Calculations on Ge$_{5}$Si$_{3}$ in P3m1 (biaxial ε$_{∥}$ = -1.2%, (0001) plane) with r2SCAN yield an a-axis lattice constant of 3.889 angstrom, a unit-cell parameter c of 25.95 angstrom, a crystal density of 4.372 g/cm^3, an average nearest-neighbour interatomic distance of 2.388 angstrom, a shortest Si nearest-neighbour distance of 2.353 angstrom and a longest Si–X distance (X = first-shell neighbor) of 2.415 angstrom.
Calculations on MnS$_{2}$ in Pa$\bar{3}$ with LDA yield a spin polarization around the Fermi energy of -92.02 % and a largest on-site spin moment of 1.003 μ_B. In experiments on MnS2 (pyrite, Pa-3), the ordered moment is 5 μB (for Mn).
Calculations on In4Ga3P7 in R3m with PBE yield a crystal density of 4.369 g/cm^3, an average nearest-neighbour interatomic distance of 2.459 angstrom, an a-axis lattice constant of 4.077 angstrom, a unit-cell parameter c of 70.14 angstrom and a P-site bond length averaged over the 4 nearest neighbours of 2.501 angstrom.
Calculations on Pb$_{3}$ZrTi$_{2}$O$_{9}$ in Pm with SevenNet-l3i5+D3(BJ) (machine-learned potential) yield a volume per atom of 13.6 A^3/atom.
With r2SCAN+D3(BJ), we obtain for PtSeTe in P3m1 (ε_[1$\bar{1}$00] = -1%, uniaxial) a DOS near E$_{F}$ (about ±0.2 eV) of 0.286 states/eV per atom, a Fermi velocity averaged over the Fermi surface of 5.058 10⁵ m/s, a total energy per atom referenced to zero strain of 0.840 meV/atom and an applied uniaxial stress (σ > 0 for tension) of -1.206 GPa.
Calculations on Cu$_{2}$SSe in P3m1 with r2SCAN (remark: doubtful: it includes the strain energy of another functional's geometry) yield a formation enthalpy of -0.25 eV/atom.
With HSE06@PBE, we obtain for CsKSn2Cl6 in P4/mmm a calculated band gap E$_{g}$ of 1.07 eV.
With SevenNet-0 (machine-learned potential), we obtain for W$_{2}$CoNi in Pmmm (biaxial ε$_{∥}$ = +2.25%, (001) plane) a volume per atom of 13.6 A^3/atom.
With PBE, we obtain for D022-TiGa$_{3}$ in I4/mmm (remark: without LO-TO splitting) a top zone-centre optical mode of 261 1/cm.
With PBE, we obtain for In$_{3}$GaO$_{6}$ in R3 (remark: doubtful) a harmonic average of the effective mass of holes over crystal directions of 1.682 mₑ.
Calculations on Fe2BiAsO6 in R3 (+3% biaxial strain in the (0001) plane, other dimensions held) with PBEsol (remark: doubtful) yield a total energy per atom referenced to zero strain of 17.91 meV/atom.
Calculations on rock-salt CaTe in Fm-3m (+2% uniaxial strain along [001]) with r2SCAN yield a lowest zone-center optical phonon frequency (negative if imaginary) of 135.2 1/cm.
With r2SCAN, we obtain for PbTi2SiO6 in P4mm (remark: doubtful: the gap is so narrow that the bands may be inverted) a harmonic average of the effective mass of holes over crystal directions of 0.712 mₑ.
Calculations on Cs2PtI6 in Fm-3m with PBEsol yield a calculated band gap E$_{g}$ of 0.36 eV. Experiment gives it an optical gap of 1.3 eV (powder, UV-vis-NIR with integrating sphere).
With PBE+D3(BJ), we obtain for NbWMoS$_{6}$ in Cm (biaxial ε$_{∥}$ = +2%, (100) plane) a volume per atom of 17.9 A^3/atom.
With PBEsol, we obtain for Sn$_{5}$Ge$_{7}$Si$_{4}$ in P3m1 an a-axis lattice constant of 4.139 angstrom, a unit-cell parameter c of 27.44 angstrom, a crystal density of 4.955 g/cm^3 and an average nearest-neighbour interatomic distance of 2.492 angstrom.
Calculations on Li$_{2}$In in Cmcm with PBE yield an a-axis lattice constant of 4.732 angstrom, a lattice parameter b of 10.08 angstrom, a unit-cell parameter c of 4.724 angstrom, a crystal density of 3.793 g/cm^3 and an average nearest-neighbour interatomic distance of 2.829 angstrom.
With PET-OMat-S (machine-learned potential), we obtain for FeAl$_{2}$F$_{9}$ in P$\bar{3}$m1 (biaxial ε$_{∥}$ = -2%, (0001) plane) a total energy per atom referenced to zero strain of 5.465 meV/atom and a half-trace of the in-plane stress tensor (compression negative) of -3.412 GPa.
Calculations on CSi$_{5}$ in Cmc2$_{1}$ with PBE yield a formation enthalpy of 0.27 eV/atom.
With PBE, we obtain for MgZn$_{3}$O$_{4}$ in I$\bar{4}$2m an a-axis lattice constant of 4.614 angstrom, a unit-cell parameter c of 9.226 angstrom, a crystal density of 4.810 g/cm^3, an average nearest-neighbour interatomic distance of 1.991 angstrom, a shortest O nearest-neighbour distance of 1.985 angstrom and a longest O–X distance (X = first-shell neighbor) of 2.002 angstrom.
Calculations on HfTi$_{3}$Nb$_{2}$N$_{6}$ in P3m1 (at 6 GPa) with r2SCAN yield a volume per atom of 10.1 A^3/atom.
With PBE, we obtain for Li$_{2}$NbTaSe$_{6}$ in R$\bar{3}$ (keeping the Li$_{2}$NbBiSe$_{6}$ lattice) (remark: doubtful: it relaxed to a cell whose proportions differ from the given one's by over 8%) a DOS near E$_{F}$ (about ±0.2 eV) of 0.129 states/eV per atom.
With r2SCAN, we obtain for TiMoCoAl in Pmmm a DOS near E$_{F}$ (about ±0.2 eV) of 1.066 states/eV per atom and a Fermi velocity averaged over the Fermi surface of 3.063 10⁵ m/s.
Calculations on CuAu-ordered Ga$_{2}$PAs in P$\bar{4}$m2 with HSE06@PBE yield a calculated minimum direct band gap of 1.585 eV. As measured, GaP0.5As0.5 (alloy, F-43m) has a smallest direct gap of 2.04 eV (polycrystal, 1e+17 carriers per cm³, 300 K, electroreflectance).